DFT results

1. NbWMo (space group Cmme, No. 67), at 16 GPa: MACE-MPA-0 (machine-learned potential) ΔH relative to C2/m -3.05 meV atom⁻¹
2. Gd3Cd7 (space group Cmmm, No. 65): r²SCAN bulk elastic modulus 58 GPa
3. BaMg2Au2 (space group I4/mmm): PBEsol+U+SOC near-Fermi-level density of states (DOS, window half-width ≈ 0.2 eV) 0.480 states/eV per atom
4. AlIn (space group Fdd2): r²SCAN near-Fermi-level density of states (DOS, window half-width ≈ 0.4 eV) 0.433 states/eV per atom
5. W3Sn (space group Pm-3n): HSE E_form 0.40 eV/atom
6. ZrNbHg6 (space group Amm2, No. 38): r2SCAN+SOC (remark: doubtful: it includes the strain energy of another functional's geometry) E_form -0.02 eV/atom
7. CsDyO2 (space group R-3m, No. 166): HSE computed E_gap 0.00 eV
8. InTe (space group Fm-3m), +2.4% uniaxial strain along [111]: rSCAN near-Fermi-level density of states (DOS, window half-width ≈ 0.2 eV) 0.482 states/eV per atom, avg. Fermi velocity vF 9.406 10⁵ m/s, strain-induced change in total energy 2.475 meV atom⁻¹, uniaxial stress (tension positive) 1.093 GPa
9. CoNi5 (space group C2/m): MACE-MPA-0 (machine-learned potential) E_form 0.00 eV/atom
10. Zr2Pd2InP (space group I-42d), +0.75% biaxial strain in the (100) plane: GGA-PBEsol threshold energy for strong absorption (10 per micrometer) 1.210 eV, 589 nm reflectivity 52.33 %, real refractive index (589 nm) 4.798, extinction coefficient at 589 nm 2.577, real refractive index (193 nm) 1.890, extinction coefficient at 193 nm 2.601
11. hexagonal LiO, -1.5% uniaxial strain along [1-100]: r²SCAN V/N 7.8 Å^3/atom; vs observed: unstrained LiO (P63/mmc): volume = 8.37 Å³/atom (diffraction)
12. minium (Pb3O4), -2.4% uniaxial strain along [110]: r²SCAN V/N 18.5 Å^3/atom; vs observed: unstrained Pb3O4 (P42/mbc): volume = 18.20 Å³/atom (293 K, diffraction)
13. Sn3Si3N8 (space group C2, No. 5), +0.5% uniaxial strain along [001]: evGW0@r2SCAN computed E_gap 2.95 eV
14. MoPt3Si5 (space group P3m1, No. 156): HSE E_form -0.37 eV/atom
15. Ga2AsSb (space group R3m, No. 160), +2% biaxial strain in the (10-10) plane: GGA-PBEsol cell parameter along the c axis 41.65 Å, density 5.304 g/cc, average distance from each atom to its closest neighbor 2.535 Å, shortest Ga nearest-neighbour distance 2.479 Å, distance from Ga to its farthest first-shell neighbor 2.692 Å, lattice strain perpendicular to the (10-10) planes -1.241 %
16. RaMgSbH (space group P3m1, No. 156): r²SCAN hole effective mass mh* harmonically averaged over directions 0.473 m_e, Hill shear modulus 24.34 GPa, modulus of elasticity (Hill average) 59.45 GPa, elastic stiffness coefficient c11 82.59 GPa, elastic stiffness coefficient c12 27.17 GPa
17. Co2Pt3Ni3 (space group Pm): r²SCAN near-Fermi-level density of states (DOS, window half-width ≈ 0.2 eV) 0.825 states/eV per atom, degree of spin polarisation around EF -70.18 %, maximum local spin moment 2.127 μB
18. Al3B2Sb3As2 (space group R3m, No. 160): PET-MAD-S 1.6 (machine-learned potential) bulk elastic modulus 69 GPa
19. LaSO (space group Cmce, No. 64), -1.2% biaxial strain in the (010) plane: GGA-PBEsol strain-induced change in total energy 3.072 meV atom⁻¹, mean in-plane stress σ∥ (positive = tensile) -2.098 GPa
20. Fe6InSb (space group P4/mmm, No. 123), +2.4% biaxial strain in the (001) plane: HSE computed E_gap 0.00 eV
21. Fe2IrB3 (space group R32, No. 155): GGA-PBEsol wavenumber of the lowest-lying optical phonon at the Brillouin zone centre (negative if imaginary) 232.0 cm-1
22. Cs4KCuO2Se (space group P4/mmm, No. 123): r²SCAN electron band mass 0.51 m_e
23. Ag3Zn2F7 (space group I4/mmm, No. 139), at 4 GPa: PET-MAD-S 1.6 (machine-learned potential) V/N 12.6 Å^3/atom
24. Ga6AlN3As4 (space group Imm2, No. 44), +1.12% shear strain between [010] and [001]: N12 computed E_gap 0.00 eV
25. ScGaNb2O8 (space group P-1, No. 2), +1.5% biaxial strain in the (010) plane: r²SCAN (remark: doubtful) hole effective mass mh* harmonically averaged over directions 2.289 m_e
26. SnGeSi8 (space group Imm2): SCAN+rVV10 V/N 21.4 Å^3/atom
27. C12H12N2Te2 (space group P-1, No. 2), at 6 GPa: r2SCAN+D3(BJ) computed min. direct gap 1.297 eV
28. Au3Ag6Sn2Bi (space group P3m1, No. 156), on the lattice of Ni3Ag6Sn2Bi: HSE near-Fermi-level density of states (DOS, window half-width ≈ 0.4 eV) 0.240 states/eV per atom
29. In3Al5As3Sb5 (space group R3m, No. 160): vdW-DF2 V/N 32.2 Å^3/atom
30. DySnO (space group P4/nmm, No. 129): MACE-MPA-0 (machine-learned potential) (remark: not the ground state; without LO-TO splitting) highest Γ-point phonon frequency 457 cm-1
31. FePdSb (space group P4/nmm, No. 129), spins up-up-down-down: HSE12 near-Fermi-level density of states (DOS, window half-width ≈ 0.4 eV) 0.331 states/eV per atom, maximum local spin moment 3.264 μB
32. Cd2Hg4S3Se3 (space group P3m1, No. 156): HSE computed min. direct gap 0.414 eV, hole effective mass mh* harmonically averaged over directions 0.163 m_e